We ran DFT (r2SCAN) on MgCd$_2$Zn$_3$Te$_6$ (Pmm2) (remark: without LO-TO splitting) and found that its highest optical phonon frequency at Γ is 289 cm-1.
We ran DFT (PBEsol) on Mo$_2$InC (R3m) (remark: without LO-TO splitting) and found that its highest optical phonon frequency at Γ is 617 cm-1.
We ran DFT (r2SCAN) on TiMo$_2$Si$_2$C$_5$ (R3m) ((0001)-plane biaxial strain: +2%) (remark: without LO-TO splitting) and found that its highest optical phonon frequency at Γ is 778 cm-1.
When SrPtGe3 (I4mm) is calculated with DFT (r2SCAN), the V/N is 21 Å^3/atom.
We ran DFT (r2SCAN) on Mg$_2$Zn$_3$Se$_5$ (R3m) and found that its a-axis length is 4.076 angstrom, its c-axis lattice parameter is 50.27 angstrom, its calculated density is 4.405 g/cm^3 and its average nearest-neighbor distance is 2.481 angstrom.
When V$_4$W (R$\bar{3}$m) (pressurized to 12 GPa) is calculated with rev-vdW-DF2, the V/N is 13 Å^3/atom.
We ran DFT (LDA) on CdZn$_3$S$_4$ (Amm2) (lattice fixed to that of MgZn$_3$S$_4$) and found that its calculated E$_g$^dir is 1.507 eV. In experiments on Cd0.25Zn0.75S (alloy, P63mc), the band gap is 3.2 eV (film, optical absorption).
We ran DFT (r2SCAN) on Ba$_2$TaO$_4$ (I4/mmm) and found that its density of states within about 0.2 eV of the Fermi energy is 0.304 states/eV per atom.